HfTiSi2C4 (space group P3m1, trigonal) by PET-MAD-S 1.6+D3(BJ) (machine-learned potential) => ΔH_f -0.17 eV atom⁻¹
AlBP2 (space group Pmn21, orthorhombic) by r2SCAN => longest P–neighbour distance in the first coordination sphere 2.083 Å
InGaAl2N4 (space group R-3m, rhombohedral), -2% uniaxial strain parallel to [0001] by TASK => computed min. direct gap 4.118 eV
Ru2CO (space group R3m, rhombohedral) by HSE06 => computed band gap E_g 1.13 eV
CuSbTe2 (copper antimony ditelluride) (space group Pnma, orthorhombic) by r2SCAN => mass density 6.234 g cm⁻³, ⟨d_NN⟩ 2.625 Å, a 6.868 Å, b-axis lattice constant 4.286 Å, cell parameter along the c axis 15.94 Å, mean first-shell distance ⟨R⟩ for the Te site 2.617 Å
CaRuPtSi2 (space group I-4m2, tetragonal) by LDA => ΔH_f -0.93 eV atom⁻¹
Ti2PtAgAl2 (space group P-6m2) by PBEsol+DMFT => largest persistent d-electron local moment in the paramagnet 0.305 μ_B, instantaneous d-shell moment (maximum over sites) 1.663 μ_B, QP mass enhancement 1.237
BiPO4 (bismuth phosphate) (space group Cmcm, orthorhombic) by RPA@r2SCAN => ΔH_f -2.07 eV atom⁻¹ [lab value: BiPO4 (monoclinic, P21/c): formation enthalpy -1173 kJ/mol, or -2.026 eV/atom]
AgCN (space group P6mm) by optB88-vdW (remark: doubtful: it relaxed to a cell whose proportions differ from the given one's by over 8%; without LO-TO splitting) => highest optical phonon frequency at Γ 2207 1/cm [lab value: AgCN (R3m): highest zone-centre phonon 2164 cm⁻¹ (powder, infrared spectroscopy)]
Mg4Zn2GeO8 (space group I4/mmm, tetragonal) by rigid-ion Morse (force field) => transverse wave speed c_T in a polycrystalline solid 4.304 km/s, elastic-constant Debye temperature T_D 660.8 K
Au3Cu (space group Pm-3m, cubic), +2.4% shear, axes [110] and [001] by r2SCAN => computed band gap E_g 0.00 eV [lab value: unstrained Au3Cu (ordered L1_2, Pm-3m): band gap 0 eV (metallic, no gap)]
SrLi2GeS2Se2 (space group C2, monoclinic), (001) biaxial strain, ε = -1% by r2SCAN => E_strained − E_unstrained 1.252 meV per atom, mean in-plane stress (negative in compression) -0.900 GPa
CaMgK2I6 (space group Pm) by rVV10 => m_e* 0.35 m_e
Hf2Ru (space group I4/mmm, tetragonal), at the lattice parameters of Ti2Ru by r2SCAN => room-temperature resistivity 10.6 μΩ cm
HfW2O8 (hafnium tungstate) (space group P-3m1, trigonal), (0001) biaxial strain, ε = -1.6% by DD-r2SCANH => computed band gap E_g 6.76 eV
IrCuZn4 (space group P4/mmm, tetragonal) by HSE06 => cell volume per atom 16.9 Å³/atom
TaTiFe4 (space group F-43m, cubic) by LDA => DOS near E_F (about ±0.2 eV) 1.528 states/eV per atom, spin polarisation near the Fermi level -18.12 %, max. atomic spin moment m_s 1.452 μ_B
NaAlAsH (space group P63mc, hexagonal), at p = 9 GPa by HSE06 (remark: without LO-TO splitting) => highest optical phonon frequency at Γ 1807 1/cm
Hf2SnPbO8 (space group C2, monoclinic) by SOGGA (remark: doubtful: it includes the strain energy of another functional's geometry) => HfSnO4–HfPbO4 mixing energy (C2/c endmembers as reference) 6.617 meV per atom
Rb2ZnGeS4 (space group I-42m, tetragonal) by PBEsol (remark: without LO-TO splitting) => highest optical phonon frequency at Γ 385 1/cm
LiYCl4 (space group C2/m, monoclinic), +2% uniaxial strain parallel to [010] by r2SCAN+D3(BJ) => E_strained − E_unstrained 1.517 meV per atom, longitudinal stress in uniaxial tension (+) or compression (−) 0.968 GPa
CsLiZn2P2 (space group P-3m1) by PBEsol => m_e* 0.13 m_e
Ta2RhAu3 (space group Pm) by PET-OMat-S (machine-learned potential) => cell volume per atom 17.0 Å³/atom
SrMg2N2 (space group P-3m1, trigonal), uniaxial strain ∥ [1-100]: +1.5%, transverse dimensions constant by OFR2 => E_strained − E_unstrained 1.743 meV per atom, longitudinal stress in uniaxial tension (+) or compression (−) 2.858 GPa